We ran r²SCAN+rVV10 on SnBaH (space group Cmcm) and found that its density is 5.30 g/cm³, its energy above competing phases is 39 meV/atom, its cohesive energy is 3.33 eV/atom and its states at Fermi level is 0.30 per eV per atom.
When antiperovskite Ni3FeN is calculated with DFT-r2SCAN, the calculated band gap is 0.00 eV.
When AlNaGeSe4 (space group I222) is calculated with r²SCAN+rVV10, the formation energy is -0.83 eV per atom.
When PdCd6O8 (space group Fm-3m) is calculated with DFT-HSE06, the formation energy is -0.93 eV per atom.
We ran r²SCAN+rVV10 on AlPdZr4 (space group I422) and found that its volume is 20.3 Å³ per atom.
When Sn2MgLi2 (space group I4/mmm) is calculated with DFT-r2SCAN, the formation energy is -0.24 eV per atom.
We ran r²SCAN+rVV10 on orthorhombic Sr2Si (space group Pnma) and found that its density-of-states mass of the electrons is 0.34 mₑ, its electron mass in the lightest direction is 0.14 mₑ, its electron mass in the heaviest direction is 0.62 mₑ, its electrons' distance to the next band at their edge is 0.83 eV, its density-of-states mass of the holes is 1.61 mₑ and its hole mass in the lightest direction is 0.46 mₑ.
When Ba2CaNbO6H (space group Cm) is calculated with an optimally tuned hybrid with spin-orbit coupling, the calculated band gap is 5.75 eV.
When Hg2In4SeS7 (space group R3m) (gap: HSE06, wavelength: 589, thickness: 500) is calculated with an independent-particle absorption spectrum (r²SCAN, shifted to HSE06's gap), the calculated height of the onset of absorption above the band gap is 0.26 eV, the spread of the onset of absorption between polarisations is 0.08 eV, the absorption coefficient at 589 nm is 5.41 per μm, the limiting solar efficiency of a film 500 nm thick is 25.6 %, the refractive index at 589 nm is 3.01 and the birefringence at 589 nm is 0.044.
We ran DFT-PBEsol on TbKRb2F6 (space group R3) and found that its largest coupling of a shear thickness vibration is 16.4 % and its largest transverse coefficient e31,f of a clamped film is 0.60 C/m².
We ran DFT-PBEsol on AlScCO (space group R-3m) and found that its volume is 11.5 Å³ per atom. As measured, it has a volume of 11.55 Å³/atom (293 K, diffraction).
When Ga2Rh3Y (space group P6/mmm) is calculated with r²SCAN+rVV10, from the Fermi surface, the mean plasma frequency is 5.00 eV.